DFT results

We ran r2SCAN on K5H4F (space group C2/m) and found that its softest optical mode frequency at q = 0 (negative if unstable) is 77.00 1/cm.
We ran PBEsol on Na8Se3S (space group Pm-3m) and found that its refractive index difference n_e − n_o is 0.000.
We ran TM on HfTaPd10 (space group C2/m) and found that its formation energy per atom is -0.5 eV atom⁻¹.
When CuNbO3 (space group C2/m, no. 12) ((100)-plane biaxial strain: +3%) is calculated with DD-RSH-CAM, the computed minimum direct band gap is 3.150 eV. Measurements on unstrained CuNbO3 (C2/m) find a smallest direct gap of 2.09 eV (powder, diffuse reflectance).
We ran PET-MAD-S 1.6+D3(BJ) (machine-learned potential) on Sr2H4SeS3 (space group Cm) and found that its VRH shear modulus G is 8.09 GPa, its Hill-averaged Young's modulus is 21.04 GPa, its highest zone-center phonon frequency of the computed cell is 2737 1/cm, its enthalpy of mixing ΔH_mix from the P-3m1 end members SrH2S2 and SrH2Se2 is 1.374 meV per atom and its Poisson's ratio (Hill) is 0.300.
We ran optB88-vdW on Ru2NiAl3 (space group P-3m1, no. 164) and found that its electronic density of states near the Fermi level (within about 0.2 eV) is 0.240 states/eV per atom.
When MnPt4 (space group I4/m, no. 87) is calculated with r2SCAN (remark: not the ground state), the softest optical mode frequency at q = 0 (negative if unstable) is 98.96 1/cm.
We ran PBEsol on diniobium nitride (Nb2N) (space group R-3m, no. 166) (remark: without LO-TO splitting) and found that its maximum zone-center phonon frequency (no LO-TO splitting) is 548 1/cm.